Within DFT-HSE06, delafossite YCuO2 (space group R-3m) (+2% biaxial strain in the (0001) plane) is found to have a volume of 15.8 Å3/atom.

LaBiO4 (space group C2/c) (-1% uniaxial strain along [010]) was studied in DFT-r2SCAN, where its calculated Eg equals 1.37 eV.

Within r2SCAN+D3(BJ), TaSn2SSe5 (space group P3m1) (ε_biax = -2.25% in the (0001) plane) is found to have a volume of 23.5 Å3/atom.

Within DFT-PBEsol, Y4HfRh5 (space group P4/mmm) (uniaxial [001] strain of +1%) is found to have a volume of 18.9 Å3/atom.

ZrCo4Al5 (space group P4/mmm) was studied in DFT (LDA), where its average DOS within approximately ±0.2 eV of the Fermi level equals 0.470 states/eV per atom.

Within DFT-PBEsol, Sc3O4Br (space group P4/mmm) (remark: doubtful: the cell is unstable against strain in DFT) is found to have a stiffness matrix element C11 of 227.1 GPa, a stiffness matrix element C12 of 92.48 GPa, a stiffness matrix element C13 of 19.75 GPa, a stiffness matrix element C33 of 107.9 GPa and a stiffness matrix element C44 of -16.39 GPa.

Within HSE12s, URh2Ge2 (space group I4/mmm) (ε = +2.4% along [100], all other strain components zero) is found to have a magnetization M of 0.00 μB/atom.

Within r2SCAN-L, CuO (space group P42/mmc) (ε_biax = +1.5% in the (110) plane) is found to have a volume of 11.0 Å3/atom. Measurements on unstrained CuO (C2/c) find a volume of 9.85 Å³/atom (diffraction).

AgHg2GaTe4 (space group I-42m) was studied in DFT-PBEsol, where its calculated Eg equals 0.00 eV.

Within DFT-HSE06, hexagonal ZnTe (space group P63mc) (uniaxial [11-20] strain of +2%) is found to have a conduction-band effective mass of 0.11 mₑ. Experiment gives unstrained ZnTe (F-43m) an electron mass of 0.13 m_e.

Within HSE12s, PbZn3S2Se2 (space group Pmm2) is found to have a calculated Eg of 1.64 eV.

KRb2Ag3O6 (space group C2/m) (C2/m ordering, 33% unlike pairs) was studied in DFT-HSE06, where its energy difference ΔE with respect to the P2/m ordered configuration equals 0.750 meV atom⁻¹.

Within SevenNet-0 (machine-learned potential), YNi4Ga2Al (space group R-3m) (remark: without LO-TO splitting) is found to have a maximum zone-center phonon frequency (no LO-TO splitting) of 362 1/cm.

Within DFT-HSE06, cubic BaZrO3 (space group Pm-3m) (-3% (110) biaxial strain, out-of-plane dimension fixed) is found to have a calculated smallest direct gap of 4.920 eV and a direction-averaged hole mass mh (harmonic mean) of 1.195 mₑ. As measured, unstrained BaZrO3 (cubic perovskite, Pm-3m) has a smallest direct gap of 5.3 eV (Γ-Γ).

Within Hartree-Fock, CeBr3 (space group P63/m) is found to have a magnetization M of 0.25 μB/atom.

MoMnNi2 (space group I4/mmm) was studied in DFT-r2SCAN (remark: doubtful), where its magnetization M equals 0.54 μB/atom.

SiH4 (space group I-43m) (-2.4% biaxial strain in the (111) plane) was studied in r2SCAN+D3(BJ), where its calculated Eg equals 7.18 eV.

Within DFT-PBEsol, AgCu2PTe4 (space group I-42m) is found to have a K0 of 59 GPa.

Within MS-PBEl, In3Ga4BN8 (space group P3m1) is found to have a calculated smallest direct gap of 0.407 eV.

USiS (space group P4/nmm) (ε_biax = +2.4% in the (001) plane) was studied in DFT-r2SCAN, where its magnetization M equals 0.75 μB/atom.

MgCdHg2Te4 (space group I-4m2) was studied in DFT-r2SCAN, where its volume equals 28.2 Å3/atom.

Ga4Sb4P5As3 (space group Pmm2) (same cell size and shape as Ga4Al4P5As3) was studied in GAM, where its average DOS within approximately ±0.4 eV of the Fermi level equals 0.395 states/eV per atom.

SrAlBr6 (space group Fm-3m) was studied in r2SCAN-L, where its enthalpy of formation equals -1.37 eV/atom.

Sc2InSe (space group P63/mmc) was studied in r2SCAN+rVV10, where its volume equals 22.4 Å3/atom.